DFT results

crystal	symmetry	theory	remark	result	experimental value
monoclinic KDy2NiO5	C2/m	PBEsol+DMFT at 600 K	4f levels left out	share of the density of states projected onto magnetic ions at the poorer edge of that gap 4 %	-
tetragonal CsCuCl2	I-42d	PBE	-	ΔH_f -1.2 eV atom⁻¹	-
tetragonal LiCoS2	I-42d	r²SCAN	-	largest site-resolved magnetic moment 2.08 μ_B; net magnetization 0.00 T; spin polarization ratio at the Fermi energy (absolute value) 0.0 %; energy of the lowest non-ferromagnetic order relative to the ferromagnetic state -148 meV per magnetic atom	-
tetragonal SrLaNiO4	I4mm	PBE	-	mass density 6.31 g/cm³; energy relative to the most stable decomposition products -8 meV/atom; cohesive energy (E_coh) 5.64 eV atom⁻¹; Fermi-level density of states 0.18 per eV per atom	-
tetragonal Gd2GeMoO8	I-4	r²SCAN	-	mass density 6.86 g/cm³; energy relative to the most stable decomposition products -48 meV/atom; cohesive energy (E_coh) 6.21 eV atom⁻¹	-
CsCr2OS2	Pmma	r²SCAN	-	stabilization energy of the best altermagnetic state over the best non-altermagnetic state 1.6 meV per magnetic atom; avg. altermagnetic splitting ΔE_avg 0.051 eV; maximal altermagnetic spin-splitting energy 0.25 eV; degree of spin polarisation of a current flowing in the best direction 30 %	-
monoclinic SrFe2O4	C2/m	r²SCAN	-	ΔH_f -2.1 eV atom⁻¹	-
CsBiF6	P3m1	PBE0	-	volume per atom 25 Å^3/atom	CsBiF6 (R-3): volume 18.78 Å³/atom (diffraction)
trigonal Li3MgB2C2	P3m1	r²SCAN	-	G-modulus 65 GPa; Young's modulus E 161 GPa	-
YNi2Sn2	I4/mmm	r²SCAN	-	net magnetic moment μ 0.0 Bohr magnetons per atom	-
orthorhombic Nb3B4	Immm	r²SCAN	-	G-modulus 213.8 GPa; Young's modulus E 513 GPa	-
monoclinic Cs4TlIBr4	C2/m	PBE	-	ΔH_f -1.6 eV atom⁻¹	-
triclinic Re3S2I3Br2	P-1	PBE	-	mass density 5.16 g/cm³; energy relative to the most stable decomposition products -56 meV/atom; cohesive energy (E_coh) 4.05 eV atom⁻¹	-
Mg6SiSb2Te	Cmmm	PBE	-	theoretical bandgap energy 0.3 eV	-
monoclinic Ba2SiTe4	P21/m	PBE	-	theoretical min. direct gap 1.14 eV	-
monoclinic MnScO3	P21/c	r²SCAN+U	-	ΔH_f -2.9 eV atom⁻¹	-